Computed values

Zr2Cd [I4/mmm]; PBE (remark: doubtful); in-plane ρλ product: 12.16 10⁻¹⁶ Ω m²
Ag5CuSn2 [Pmm2], biaxial ε∥ = -3%, (100) plane; PET-OMAD-S (machine-learned potential); volume: 17 Å3/atom
InGa2Al2Sb5 [Imm2], at 6 GPa; MACE-MPA-0 (machine-learned potential); volume: 28 Å3/atom
KLiAu2 [P4/mmm], at a pressure of 2 GPa; PBE; volume: 21 Å3/atom
thortveitite-type Sc2Si2O7; PBEsol; computed energy band gap: 4.4 eV
FeCo9 [Amm2], at 3 GPa; EAM (force field); volume: 11 Å3/atom
Ga3InN4 [Amm2]; HSE06@PBE; computed energy band gap: 1.9 eV [expt.: Ga3InN4 (alloy, P63mc): band gap = 2.55 eV (film, 105 nm, 295 K, optical transmission)]
BiRuLa2O6 [R3]; SCAN (remark: doubtful: the cell's symmetry or starting geometry may have kept it from a lower structure); electronic DOS in a window of about ±0.2 eV centered on the Fermi energy: 0.399 states/eV per atom